Computed values

HSE03 predicts that a sheet of SnZrTiS6 has a calculated energy band gap of 1.14 eV.
PET-OMat-S (machine-learned potential) gives rhombohedral LaSbRu2O6 [R3, no. 146] an average volume per atom of 12.4 Å³ per atom.
Measurements on HfO2 (P21/c) find a = 5.116, b = 5.172, c = 5.295 Å (on the paper's own axes). Measurements on unstrained HfO2 (monoclinic, baddeleyite type, P21/c) find a density of 10.108 g/cm³ (298 K, X-ray density). r2SCAN gives monoclinic HfO2 [P21/c] (+2.4% biaxial strain in the (001) plane) a unit-cell parameter a of 5.215 Å, a length of lattice vector b of 5.283 Å, a lattice parameter c of 5.177 Å, a mass density of 9.967 g/cm³, an average distance from each atom to its closest neighbor of 2.100 Å and a distance from hafnium to the closest atom in its first coordination shell of 2.071 Å.
As measured, Ga0.5In0.5P (alloy, F-43m) has a band gap of 1.9 eV (298 K, direct, random alloy (disordered Ga/In)). HSE06 gives CuAu-type InGaP2 a calculated smallest valence-to-conduction band gap at the same k-point of 1.701 eV.
PBEsol predicts that tetragonal Rb3BrI2 [P4/mmm, no. 123] has an elastic stiffness constant C13 of 5.87 GPa, an elastic stiffness constant C33 of 31.95 GPa and an elastic stiffness constant C44 of 5.18 GPa.
PBEsol gives NaCl-type LaP (applied [110]–[001] shear of +2.4%) a strain energy of 1.545 meV per atom and a σ_shear of 0.778 GPa.
LDA predicts that orthorhombic TaSiC2 [Pmm2, no. 25] has an average volume per atom of 11.2 Å³ per atom.
r2SCAN gives orthorhombic Zr2GeSiO8 [Cmm2, no. 35] (remark: doubtful: it includes the strain energy of another functional's geometry) a formation energy per atom of -2.92 eV/atom.
HSE06 predicts that ReMoO6 [Imma] (at 4.5 GPa) has a calculated energy band gap of 0.00 eV.
PBE+U predicts that LiFeHf2O6 [R3] has a largest atomic spin magnetic moment of 4.296 μ_B.
r2SCAN predicts that rhombohedral Li2GeMoO6 [R-3, no. 148] has a reciprocal of the direction-averaged inverse hole effective mass of 1.949 m0.
PBE gives orthorhombic intermetallic RuPtPdNi [Pmmm, no. 47] (applied [001]–[010] shear of +4.5%) (remark: doubtful) a ⟨vF⟩ of 2.967 10⁵ m/s.
SevenNet-0 (machine-learned potential) predicts that rhombohedral HfNb4C2N3 [R3m, no. 160] has an average volume per atom of 11.4 Å³ per atom.
PBE gives monoclinic tantalum titanium palladium silicide (TaTiPd2Si4) [Pm, no. 6] a unit-cell parameter a of 4.811 Å, a length of lattice vector b of 3.632 Å, a lattice parameter c of 7.027 Å, a mass density of 7.495 g/cm³, an average distance from each atom to its closest neighbor of 2.502 Å and an angle between the a and c axes of the conventional cell of 91.49 degrees.
PBE gives trigonal calcium vanadium arsenide (CaV2As2) [P-3m1, no. 164] ((0001) biaxial strain, ε = +1.5%) a unit-cell parameter a of 4.003 Å, a lattice parameter c of 7.240 Å, a mass density of 4.822 g/cm³, an average distance from each atom to its closest neighbor of 2.585 Å, a distance from calcium to the closest atom in its first coordination shell of 2.983 Å and a longest Ca–neighbour distance in the first coordination sphere of 2.983 Å.
MACE-MPA-0 (machine-learned potential) gives Li3Br2I [I4/mmm] an elastic stiffness constant C44 of 17.60 GPa.